{"compound": "In3P2As", "space_group": "Cm", "system": "-2% equibiaxial strain in (001)", "method": "PBE", "theoretical band gap [eV]": 0.18}
{"compound": "HgF2", "space_group": "P42/mnm", "method": "LDA", "remark": "doubtful: it relaxed to a cell whose proportions differ from the given one's by over 8%", "theoretical band gap [eV]": 0.42}
{"compound": "3R-MoSSe", "system": "-3% biaxial strain in (0001), no Poisson relaxation", "lab value": "MoSSe (Janus 1H monolayer, P3m1): optical gap = 1.75 eV (monolayer, 77 K, photoluminescence)", "method": "GW (G₀W₀@PBE)", "theoretical band gap [eV]": 1.00}
{"compound": "ZnCdTe2", "space_group": "P3m1", "method": "HSE06@PBE", "theoretical band gap [eV]": 1.35}
{"compound": "WSeS", "space_group": "P-3m1", "lab value": "WSeS (P3m1): optical gap = 1.89 eV (film, 1 layer, 4 K, reflectance contrast and photoluminescence)", "method": "PBE0@PBE", "theoretical band gap [eV]": 1.89}
{"compound": "AlInPSb", "space_group": "Pmm2", "method": "PBEsol", "remark": "doubtful: the gap is so narrow that the bands may be crossed or inverted", "theoretical band gap [eV]": 0.12}
{"compound": "Mg3ZnO4", "space_group": "R-3m", "system": "-1% uniaxial strain along [11-20]", "method": "PBE", "theoretical band gap [eV]": 3.12}
{"compound": "NiPtNb", "space_group": "Imm2", "system": "constrained to the VPtNi lattice", "method": "LDA", "theoretical band gap [eV]": 0.00}